Computed values

## Sr2TiSnO6 in I4/m, no. 87
MACE-MPA-0 (machine-learned potential) results
average volume per atom: 12.9 Å³/atom

## CsCl-type RuSi in Pm-3m, no. 221
PBEsol results
unit-cell edge length a: 2.911 Å
calculated density: 8.698 g/cm^3
mean nearest-neighbor separation: 2.521 Å
minimum interatomic distance: 2.521 Å
experiment: a = 2.913 Å (powder), density 8.5 g/cm³ (β, B2)

## CeAl3, film, in (111) orientation,, about 10 Å thick, with Y for the outermost Ce
PBEsol results
average DOS within approximately ±0.2 eV of the Fermi level: 1.094 states/eV per atom

## half-Heusler LuNiSb in F-43m, no. 216
r2SCAN results
unit-cell edge length a: 6.224 Å
calculated density: 9.789 g/cm^3
mean nearest-neighbor separation: 2.695 Å
average distance between Lu and its 4 nearest neighbours: 2.695 Å
experiment: a = 6.219 Å (diffraction)